K2Te in Fm-3m
functional: HSE06 hybrid DFT
calculated band gap: 2.8 eV

silicon carbide (SiC) in Amm2, (001) plane strained biaxially by +3%, remaining dimensions unchanged
functional: PET-OMAD-S (machine-learned potential)
remark: without LO-TO splitting
highest zone-center phonon frequency: 803 cm⁻¹
lab value: unstrained SiC (3C (zinc blende), F-43m): highest zone-centre phonon 797.5 cm⁻¹ (292 K, FTIR reflectance)

C4HfZr3 in C2/m, (010) biaxial strain, ε = +1.5%
functional: RPBE
calculated band gap: 0.0 eV

β-quartz silica, (10-10) plane strained biaxially by +3%, remaining dimensions unchanged
functional: HSE06@PBE
calculated smallest direct gap: 7.194 eV
lab value: unstrained SiO2 (P42/mnm): optical gap 8.75 eV (single crystal, 290 K, optical absorption threshold)